Q: What does optB88-vdW give for Sr₂PdGa₃ (Pmm2, orthorhombic) (remark: doubtful: it relaxed to a cell whose proportions differ from the given one's by over 8%)?
A: The calculated band gap is 0.00 eV.

Task: estimate the MS-B86bl result for chalcopyrite CuGaSe₂ (I4̄2d, tetragonal) (at 0.5 GPa).
Answer: calculated band gap 0.38 eV
When CuGaSe2 (I-42d) at ambient pressure is measured, the band gap is 1.7 eV (experimental value quoted from Samanta).